DFT results

EV93 predicts that tetragonal PdNi<sub>3</sub>Ge<sub>2</sub> (P4mm) has a calculated VBM–CBM gap of 0.00 eV. DFT-HSE06 gives CdHgZn4Se2Te4 (C222) (1 + 1 superlattice) a calculated VBM–CBM gap of 0.37 eV. HLE17 gives Fe6Al2N (P4/mmm) a calculated VBM–CBM gap of 0.00 eV. WC gives Mg4ZnSiAl4 (Pmmm) (1 + 1 superlattice) a calculated VBM–CBM gap of 0.00 eV. GLLB-SC gives tetragonal ordered BaZr<sub>0.5</sub>Ti<sub>0.5</sub>O<sub>3</sub> (P4mm) (SL with (m, n) = (1, 1)) a calculated VBM–CBM gap of 4.78 eV. Measurements on BaZr0.5Ti0.5O3 (alloy, Pm-3m) find a band gap of 3.3 eV (diffuse reflectance). DFT (LDA) gives orthorhombic CaIrO<sub>3</sub> (Cmcm) a calculated VBM–CBM gap of 0.00 eV. When CaIrO3 (Cmcm) is measured, the band gap is 0.34 eV (post-perovskite, resistivity). SCAN gives Y2PdPb (P21/m) a calculated VBM–CBM gap of 0.00 eV. DFT-r2SCAN gives TiCo2Si (Fm-3m) a calculated VBM–CBM gap of 0.00 eV. HISS+SOC predicts that rhombohedral Rh<sub>2</sub>PtTi<sub>4</sub> (R-3m) has a calculated VBM–CBM gap of 0.00 eV. DFT-HSE06 gives cubic NbAlCo<sub>4</sub> (F-43m) (SL with (m, n) = (1, 1)) a calculated VBM–CBM gap of 0.00 eV. DFT-HSE06 gives Sr2La2CoRh (Amm2) (1 + 1 superlattice) a calculated VBM–CBM gap of 0.00 eV. DFT-HSE06 gives cubic VRu<sub>3</sub> (Pm-3m) a calculated VBM–CBM gap of 0.00 eV. HISS gives tetragonal CaLiGa<sub>3</sub> (I-4m2) a calculated VBM–CBM gap of 0.00 eV. DFT-HSE06 predicts that chalcopyrite ZnSnP<sub>2</sub> has a calculated VBM–CBM gap of 1.73 eV. Experimentally, ZnSnP2 (I-42d) has a band gap of 1.45 eV (298 K). DFT-HSE06 predicts that monoclinic ordered Ba<sub>0.5</sub>Ca<sub>0.5</sub>Se<sub>0.5</sub>Te<sub>0.5</sub> (P2<sub>1</sub>/m) has a calculated VBM–CBM gap of 2.28 eV. DFT-HSE06 gives CdInSbSe (R3m) a calculated VBM–CBM gap of 0.44 eV. DFT-r2SCAN gives delafossite CuAlO2 (R-3m) a calculated VBM–CBM gap of 2.24 eV. DD-r²SCANH predicts that β-GaN has a calculated VBM–CBM gap of 3.34 eV. In experiments on GaN (F-43m), the band gap is 3.3 eV (cubic). PBEsol+DMFT predicts that orthorhombic Pd<sub>4</sub>Au (Immm) has a calculated VBM–CBM gap of 0.00 eV. HSE06+D3(BJ) predicts that 3R-MoSe<sub>2</sub> has a calculated VBM–CBM gap of 1.39 eV. In the lab, MoSe2 (3-layer polytype, R3m) shows an optical gap of 1.4 eV (nanostructure, 2 layers, 4 K, photoluminescence). r²SCAN+rVV10 gives monoclinic ZrSnS<sub>4</sub> (C2/m) a calculated VBM–CBM gap of 0.33 eV. DFT-PBEsol predicts that cubic Ti<sub>3</sub>Sn (Pm-3n) has a calculated VBM–CBM gap of 0.00 eV. DFT-HSE06 predicts that tetragonal PtAuNiGa (P4/mmm) (SL with (m, n) = (2, 2)) has a calculated VBM–CBM gap of 0.00 eV. DFT-r2SCAN predicts that Ta3Ni2 (I4/mmm) has a calculated VBM–CBM gap of 0.00 eV.